DFT results

DFT-PBEsol run on Zr4PtCu [#97] finished: C33 = 193.6 GPa, C44 = 34.91 GPa, orientationally averaged unscreened plasma frequency = 3.197 eV, bare in-plane plasma frequency ωp,ab = 2.878 eV, ħω_p,c = 3.754 eV, (ρλ)_avg over directions = 14.47 10⁻¹⁶ Ω m²
DFT-r2SCAN run on pyrite-type SiO2, under 6 GPa pressure finished: static εr = 13.7 [observed: SiO2 (phase not stated) at ambient pressure: static permittivity 3.9]
TM run on TaGe [#109], in the TaP lattice finished: calculated band gap Eg = 0.00 eV
rVV10 run on Sb4Se3 [#166], under 2 GPa pressure finished: lowest zone-center optical phonon frequency (negative if imaginary) = 36.18 cm⁻¹
MS-B86bl run on MoSi2 [#123], in the MoAl2 lattice finished: N(E) within ~0.2 eV of EF = 0.592 states/eV per atom
DFT-HSE06 run on ordered Mg0.5Zn0.5O [#115] finished: calculated smallest direct gap = 3.683 eV [observed: Mg0.5Zn0.5O (alloy, P63mc): band gap 4.5 eV (film)]
SevenNet-l3i5 (machine-learned potential) run on RhRu3 [P63/mmc] finished: lowest zone-center optical phonon frequency (negative if imaginary) = 86.03 cm⁻¹
LAK run on ordered Zr0.5Ti0.5Te2 [#12] finished: N(E) within ~0.2 eV of EF = 0.295 states/eV per atom
DFT-r2SCAN run on V2Mn3Al [#65], uniaxial [100] strain of +1.6% (remark: doubtful) finished: volume = 13.8 A^3/atom
DFT-PBEsol run on BaMgCu2 [#160] finished: lowest zone-center optical phonon frequency (negative if imaginary) = 62.01 cm⁻¹, ρph(300 K) in the ab plane = 19.95 μΩ·cm, c-axis electron-phonon resistivity at 300 K = 41.16 μΩ·cm, electron-phonon coupling constant λ = 0.378, electron mean free path at 300 K = 7.553 nm
DFT-HSE06 run on K2TaNbO6 [#8] (remark: doubtful: it includes the strain energy of another functional's geometry) finished: E_f = -2.71 eV atom⁻¹
DFT-HSE06 run on ordered TiIn0.5Al0.5 [#119] finished: calculated band gap Eg = 0.00 eV
DFT-HSE06 run on WMoGa [I4mm], on the lattice of TaMoGa finished: calculated band gap Eg = 0.00 eV
vdW-DF2 run on CuTl2PSe2 [#119] finished: N(E) within ~0.2 eV of EF = 0.258 states/eV per atom
DFT-PBEsol run on BaSrZr2O6 [P-6m2] finished: relative permittivity εr (electronic contribution, averaged over directions) = 4.580, n∞ (orientational average) = 2.140, ne − no = -0.004
DFT-PBEsol run on InGaAl6N8 [#156] finished: lowest zone-center optical phonon frequency (negative if imaginary) = 62.58 cm⁻¹
DFT-PBEsol run on ScIn2GaN4 [C2/m] finished: lowest zone-center optical phonon frequency (negative if imaginary) = 95.47 cm⁻¹
DFT-HSE06 run on ordered Sn0.75Ge0.25S2 [#1] finished: calculated band gap Eg = 3.00 eV
DFT-PBEsol run on NiAl4Si [P4/mmm] finished: E_f = -0.24 eV atom⁻¹
DFT-r2SCAN run on Sr2NiCu [Amm2] finished: ρ(300 K) = 17.6 μΩ·cm
DFT (LDA) run on InAl3P3Sb [#25], biaxial ε∥ = -3%, (001) plane finished: strain energy per atom = 14.76 meV atom⁻¹, mean in-plane stress (negative in compression) = -3.534 GPa
r2SCAN+D3(BJ) run on GaAlTe2 [P-6m2] finished: electron effective mass = 0.40 m₀
DFT-PBEsol run on LaAl3C3 [#194] finished: C33 = 320.6 GPa, C44 = 127.5 GPa, Voigt-Reuss-Hill Poisson ratio ν_VRH = 0.185, polycrystalline longitudinal elastic wave velocity vl = 8.196 km s⁻¹, aggregate shear-wave velocity VS = 5.096 km s⁻¹, θD from the mean sound velocity = 705.8 K
evGW@r2SCAN run on rutile GeO2 [P42/mnm], +0.8% uniaxial strain along [001] finished: calculated band gap Eg = 4.75 eV [observed: unstrained GeO2 (rutile, P42/mnm): band gap 4.68 eV]
DFT-PBEsol run on CaNiPd [#74] finished: N(E) within ~0.2 eV of EF = 0.750 states/eV per atom, G_Hill = 46.65 GPa, isotropic Young's modulus in the Voigt–Reuss–Hill (VRH) scheme = 122.3 GPa, orientationally averaged unscreened plasma frequency = 3.433 eV, (ρλ)_avg over directions = 12.85 10⁻¹⁶ Ω m², Voigt-Reuss-Hill Poisson ratio ν_VRH = 0.310
DFT (LDA) run on A15 V3Pt, biaxial ε∥ = +0.8%, (001) plane finished: volume = 13.3 A^3/atom [observed: unstrained V3Pt (Pm-3n): volume 13.89 Å³/atom (diffraction)]
DFT (LDA) run on ScGe2SbSeS4 [#8] (remark: doubtful: it includes the strain energy of another functional's geometry) finished: enthalpy of mixing ΔH_mix from the Cm end members ScGe2SbSe5 and ScGe2SbS5 = 8.670 meV atom⁻¹
BLYP run on Hf2Ta2Al3 [#191] finished: volume = 18.5 A^3/atom
SCAN run on hcp Cu finished: volume = 11.4 A^3/atom [observed: Cu (Fm-3m): volume 11.81 Å³/atom (diffraction)]
DFT (LDA) run on Pb2CdSeSTe [#8] finished: enthalpy of mixing ΔH_mix from the P3m1 end members Pb2CdSe2Te and Pb2CdS2Te = 3.500 meV atom⁻¹
BEEF-vdW run on Sb2CrO2Te3 [I4/mmm], on the lattice of Sb2CrO2Se3 finished: N(E) within ~0.2 eV of EF = 0.440 states/eV per atom, spin polarization near the Fermi level = 45.17 %, maximum local spin moment = 2.969 μB
MACE-MPA-0 (machine-learned potential) run on HfPtPdCu [#119] finished: volume = 15.7 A^3/atom